Simulation summary

Task: estimate the rVV10 result for beta-MgCl2 in P-3m1.
Answer: cell length a 3.657 Å, c-axis lattice parameter 5.786 Å, density 2.360 g/cm3, nearest-neighbor distance averaged over all atoms 2.522 Å and avg. interlayer spacing 5.786 Å
Measurements on MgCl2 (P-3m1) find a = 3.641, c = 5.927 Å (diffraction). Measurements on MgCl2 (hexagonal, R-3m) find a density of 2.325 g/cm³ (observed).

Task: estimate the GGA-PBE result for Ge substituting for Ga in InGaAl2N4 in Pm (1 in 4).
Answer: cell length a 5.295 Å, b lattice parameter 3.249 Å, c-axis lattice parameter 5.697 Å, mean distance between the dopant and its 4 nearest neighbours 1.933 Å and relative change in volume per atom 0.827 %

Q: What does GGA-PBE give for Ti in Fm-3m?
A: The cell length a is 4.105 Å, the density is 4.596 g/cm3, the nearest-neighbor distance averaged over all atoms is 2.903 Å and the mean separation ⟨d⟩ between titanium and its 12 closest neighbors is 2.903 Å.
Experiment gives Ti (fcc, Fm-3m) a = 4.116 Å (film, nanostructure, nanocrystalline, ECR plasma sputtered on NaCl, X-ray and electron diffraction). Experiment gives Ti (hcp, P63/mmc) a density of 4.506 g/cm³ (298 K).

Task: estimate the r²SCAN result for Al substituting for Ni in B20 NiSi in P213 (25% Al).
Answer: cell length a 4.678 Å, mean distance between the dopant and its 7 nearest neighbours 2.520 Å and relative change in volume per atom 11.35 %